MACE-MPA-0 (machine-learned potential) gives the neutral O vacancy (next to 6 Ce) in Ce₂LaO₃ (P3̄m1) (24-atom cell, chemical potentials of the pure elements) a defect formation energy of 6.89 eV.
GGA-PBEsol gives ZnSnSb2 (R3m) a density of states within about 0.2 eV of the Fermi level of 0.132 states/eV per atom.
RPBE predicts that NbO₄Ti (Cmmm) has a volume of 11.6 Å³ per atom.
r²SCAN gives Sb incorporated on the Sn sublattice in O₄SiSn (C222₁) (substitution level 1/4) a net spin moment of the cell of 1 μB and a largest spin moment on one atom of 0.203 μB.
rev-vdW-DF2 gives Cr incorporated on the Pt sublattice in sudovikovite (platinum(IV) selenide) (biaxial ε_∥ = +1.5% on (0001), doping level 1/9) a lattice constant a of 3.830 Å, a lattice constant c of 4.936 Å, a mean distance from the doped site to its 6 nearest neighbours of 2.525 Å and a change in volume per atom of 0.828 %.
PBE+D3(BJ) gives Ge incorporated on the Sb sublattice in AsGa₂Sb (P3m1) (substitution level 1/9) (remark: doubtful: it includes the strain energy of another functional's geometry) a substitution energy of 0.34 eV.
PBEsol+D3 gives neutral antisite Cd on the Zn sublattice (site 1 of 4) in CdS₅Zn₄ (Cm) (30-atom cell, chemical potentials of the pure elements) (remark: doubtful: it includes the strain energy of another functional's geometry) a defect formation energy of 0.28 eV.
DFT-LDA gives a (110) slab of BeTe (beryllium telluride) (F4̄3m) (slab thickness = 7.9 Å) an electron affinity of 3.72 eV.
GGA-PBEsol predicts that Cd₅Mg₂O₈Zn (Pm) has an energy of formation of -1.47 eV per atom.
DFT-LDA gives a (112̄0)-oriented Al₅CuNiPt₂ surface (P3m1) (slab thickness = 8.1 Å) a density of states within about 0.2 eV of the Fermi level of 0.525 states/eV per atom.
rev-vdW-DF2 gives an ultrathin sheet of GeSb₄SnTe₈ (P2/m) (layer count 2) an ionization potential of 4.85 eV.
HSE06@PBE predicts that an ultrathin sheet of BrGeI (P3m1) (layer count 2) has a calculated band gap of 2.71 eV.
MACE-MPA-0 (machine-learned potential) predicts that HfGeO₄ (hafnium germanate) (P2/c) has a volume of 12.4 Å³ per atom. Measurements on HfGeO4 (I41/a) find a volume of 10.34 Å³/atom (diffraction).
GGA-PBE predicts that NbSSe (R3m) (remark: doubtful) has a density of states within about 0.4 eV of the Fermi level of 0.693 states/eV per atom.
optB88-vdW gives the (110) surface of GeSiO4 (I41md) (8.7 Å film) an ionization potential of 8.72 eV.
PW91 gives a (111) slab of ceria (ceric oxide) (Fm3̄m) (slab thickness = 9.3 Å) (remark: doubtful: it includes the strain energy of another functional's geometry) a surface energy of 0.61 J/m². As measured, CeO2 (Fm-3m) has a mean surface energy of 1.16 J/m² (surface enthalpy, anhydrous surface, averaged over facets, calorimetry on nanoparticles).
DFT-LDA gives CIr₄ (Pm3̄m) a volume of 12.8 Å³ per atom.
GGA-PBE predicts that the neutral Br vacancy in BrCl₃Li₄ (Cmmm) (32-atom cell, chemical potentials of the pure elements) has a defect formation energy of 4.00 eV.
GGA-PBEsol gives a (112̄0)-oriented rhombohedral lithium metaniobate surface (R3c) (slab thickness = 10.3 Å) a surface energy of 1.12 J/m².
GGA-PBE predicts that a (100)-oriented MnP-type nickel monosilicide surface (Pnma) (slab thickness = 5.2 Å) has a density of states within about 0.2 eV of the Fermi level of 0.727 states/eV per atom.
GGA-PBEsol predicts that a (010) slab of demicheleite-(I) (bismuth thioiodide) (slab thickness = 6.3 Å) has a surface energy of 0.43 J/m².
r²SCAN predicts that In2Al2AsSb3 (Pm) has a lattice constant a of 8.879 Å, a lattice constant b of 4.415 Å and a lattice constant c of 12.41 Å.
DFT-LDA gives the neutral Cd self-interstitial in CdMgTe₃Zn (P3m1) (supercell of 24 atoms) a calculated gap between filled and empty levels of 0.000 eV.
GGA-PBEsol predicts that a (100)-oriented CGe₂Si₃ surface (I4̄m2) (slab thickness = 3.6 Å) has an ionization potential of 4.25 eV.
GGA-PBE gives zincblende SiSn a lattice constant a of 6.068 Å, a density of 4.364 g/cm³, a mean distance to the nearest neighbour of 2.627 Å and a mean distance from Sn to its 4 nearest neighbours of 2.627 Å.
PBEsol+D3 gives an ultrathin sheet of HgPbSe₂ (R3m) (layer count 2) (remark: doubtful) an electron affinity of 5.61 eV.
GGA-PBEsol gives the (11-20) surface of wurtzite GaSb (P63mc) (12.9 Å film) a calculated smallest direct gap of 0.906 eV. In the lab, GaSb (P63mc) shows a band gap of 0.84 eV (nanostructure, monochromated valence EELS onset).
GGA-PBE predicts that cubic aluminium trifluoride has a calculated band gap of 7.78 eV. In the lab, AlF3 (R-3c) shows a band gap of 11.0 eV (approximate value).
GGA-PBEsol predicts that a (112̄0)-oriented CrMnTe₂ surface (P3̄m1) (slab thickness = 8.2 Å) has a density of states within about 0.2 eV of the Fermi level of 0.603 states/eV per atom, a spin polarisation near the Fermi level of 0.49 % and a largest spin moment on one atom of 3.672 μB.
rev-vdW-DF2 predicts that a thin film exposing the (001) face of NiAs₂ (nickel diarsenide) (slab thickness of about 9 Å) has a density of states within about 0.2 eV of the Fermi level of 0.480 states/eV per atom.
GGA-PBEsol gives Pb incorporated on the Hg sublattice (8-fold site) in GeHg₂Li₄Mg (R3m) (substitution level 1/8) a substitution energy of 0.44 eV.
GGA-PBE gives HfNbN2 (P-3m1) a density of states within about 0.2 eV of the Fermi level of 0.276 states/eV per atom.